First-principles data

With r²SCAN, we obtain for Ga4Sb3As [I-42m] a volume of 27.2 Å³/atom.
Calculations on Bi7Cu16HfO32 [C2] with r²SCAN+U yield a volume of 11.4 Å³/atom.
With r²SCAN, we obtain for Nb5Os [Cmmm] a volume of 17.1 Å³/atom.
Calculations on Er5Tl3 [I4/mcm] with r²SCAN+rVV10 yield a volume of 27.3 Å³/atom.
Calculations on Ho5AsS4 [Immm] with r²SCAN yield a volume of 21.2 Å³/atom.
Calculations on TbNbRu2 [P4/mmm] with r²SCAN yield a volume of 17.6 Å³/atom.
With HSE06+D3, we obtain for SnGeS3 [P21/c] a volume of 23.2 Å³/atom. When it is measured, the volume is 24.47 Å³/atom (diffraction).
Calculations on Ni6Pt5 [P1] with r²SCAN yield a volume of 13.0 Å³/atom.